Computed values

We ran HSE06+D3(BJ) on Si at the As position (SiAs) in Bi4As2Se3 (P-3m1) (on 1 of 8 sublattice sites) (remark: doubtful: it includes the strain energy of another functional's geometry) and found that its substitution energy is 1.57 eV.

When Al6C3N2 (R-3m) is calculated with B3LYP (remark: doubtful), the theoretical widest gap in the density of states around EF is 1.042 eV.

We ran HSE on ordered Hf1.5Ti0.5BiP(11-20) (P3m1) (slab thickness = 7.5 Å) and found that its theoretical band gap Eg is 0.00 eV.

When 9M-BaIrO3 is calculated with LDA (remark: doubtful: the smearing may have much effect on the result), the maximum local spin moment is 0.002 μ_B.

We ran r²SCAN on ordered SrPbSTe0.25Se0.75 (R3m) and found that its electron band mass is 0.26 m₀.

We ran HSE on a (100) film of HfGeTe (about 10 Å thick, with Si for the outermost Ge) and found that its theoretical band gap Eg is 0.00 eV.

When FeSi(110) (Pm-3m) (slab thickness = 5.8 Å) is calculated with HSE (remark: doubtful: it includes the strain energy of another functional's geometry), the surface energy per unit area is 2.29 J/m2.

We ran r²SCAN+rVV10 on a neutral S-on-Se antisite (SSe) in Pb7S5Se2 (I4/mmm) (relative to the pure elements, supercell of 28 atoms) and found that its formation enthalpy is -0.13 eV.

When Y4Bi3PS4 (I-42m) is calculated with SG4 (remark: doubtful), the density of states within about 0.4 eV of the Fermi energy is 0.099 states/eV per atom and the mixing energy relative to YBiS and YPS in the P4/nmm structure is 15.48 meV/atom.

When a free-standing 2D crystal of SiBiTe3 (P-31m) (layer count 1) is calculated with rVV10, the CBM depth below vacuum is 4.15 eV.

When As at the S position (AsS) (site 4 of 7) in ordered InSe0.125S0.875 (Pm) (on 1 of 14 sublattice sites) is calculated with HSE, the theoretical widest gap in the density of states around EF is 1.098 eV and the theoretical energy separation between the highest filled and lowest empty states is 0.000 eV.

When a neutral Ir-on-Al antisite (IrAl) in Ti2Fe2IrRhAl2 (P-4m2) (cell size N_atoms = 32) is calculated with MS1, the maximum local spin moment is 0.874 μ_B.

We ran HSE on MgSe2(001) (C2/m) (slab thickness = 9.7 Å) and found that its theoretical band gap Eg is 2.14 eV.

We ran EV93 on CaYAgAl(110) (F-43m) (slab thickness = 10.2 Å) (remark: doubtful) and found that its density of states within about 0.2 eV of the Fermi energy is 0.672 states/eV per atom.

When a neutral Fe-on-Al antisite (FeAl) (8-fold site) in Fe2AlSi (Pm-3m) (cell size N_atoms = 32) is calculated with r²SCAN, the density of states within about 0.4 eV of the Fermi energy is 0.682 states/eV per atom, the electron spin polarization in an energy window around EF is -26.62 %, the net spin magnetization integrated over the cell is 5.825 μ_B and the maximum local spin moment is 2.657 μ_B.

We ran r²SCAN on NbP2 (P-1) and found that its V/N is 16.0 Å3/atom.

When BaCaPb (Pnma) is calculated with GGA-PBEsol, the V/N is 37.5 Å3/atom.

When the (101) surface of Hf4CoP (P4/mcc) (8.1 Å film) is calculated with HSE, the theoretical band gap Eg is 0.00 eV.

We ran r²SCAN on LaHfAs2(10-10) (R-3m) (slab thickness = 9.2 Å) and found that its mean distance to the closest neighbouring atom is 2.687 Å, its slab thickness d between the centres of the outermost atoms is 8.514 Å and its minimum distance between any two atoms is 2.493 Å.

When ordered AlP0.4Sb0.6(100) (I-4m2) (slab thickness = 8.3 Å) is calculated with r²SCAN, the surface energy per unit area is 0.69 J/m2.

When As at the Bi position (AsBi) in monoclinic Ba2BiTaO6 (on 1 of 4 sublattice sites) is calculated with r²SCAN, the theoretical widest gap in the density of states around EF is 3.363 eV and the theoretical energy separation between the highest filled and lowest empty states is 3.363 eV. When Ba2BiTaO6 (R-3) is measured, the band gap is 3.2 eV (film, 40 nm, optical absorption).

When a neutral vacant Al site (VAl) (site 2 of 3) in Ga2Al3N4P (R3m) (relative to the pure elements, supercell of 30 atoms) is calculated with r²SCAN, the formation enthalpy is 0.61 eV.

When Bi at the Ti position (BiTi) in B11 TiAg (on 1 of 16 sublattice sites) is calculated with r²SCAN, the lattice parameter along the a axis is 2.905 Å, the c-axis length is 8.247 Å, the average bond length at the dopant site (12 nearest neighbors) is 2.947 Å and the ΔV_atom/V_atom is 1.531 %.

We ran r²SCAN on NbSi4C5 (P3m1) and found that its lattice parameter along the a axis is 3.125 Å and its c-axis length is 13.14 Å.

When a neutral I vacancy in Ca2CdI6 (P-31m) (27-atom cell, from the pure elements) is calculated with HSE06+D3(BJ) (remark: doubtful: it includes the strain energy of another functional's geometry), the formation enthalpy is 3.95 eV.

When ScPd5Zn4(110) (P4/mmm) (slab thickness = 4.5 Å) is calculated with GGA-PBEsol, the surface energy per unit area is 1.30 J/m2.

We ran GGA-PBEsol on GdCuS2(100) (P2_1/c) (slab thickness = 12.5 Å) and found that its maximum local spin moment is 6.911 μ_B.

When the (10-11) surface of Ti2In2N (R-3m) (8.1 Å film) is calculated with HSE, the E_vac − EF is 3.46 eV.

We ran HSEsol on Ni6InSn (P-6m2) and found that its density of states within about 0.4 eV of the Fermi energy is 0.538 states/eV per atom.

When Co at the Ta position (CoTa) in beta-Ta2N (on 1 of 18 sublattice sites) is calculated with r²SCAN, the lattice parameter along the a axis is 5.269 Å, the c-axis length is 4.915 Å, the average bond length at the dopant site (3 nearest neighbors) is 2.160 Å and the ΔV_atom/V_atom is -0.956 %.

We ran MACE-MPA-0 (machine-learned potential) on a neutral vacant Ru site (VRu) in RuIr2Co (I-4m2) (relative to the pure elements, supercell of 32 atoms) and found that its formation enthalpy is 1.95 eV.

We ran HSE on Cs3Rb2AuBiSb (R3m) and found that its θD from elastic constants is 103.4 K.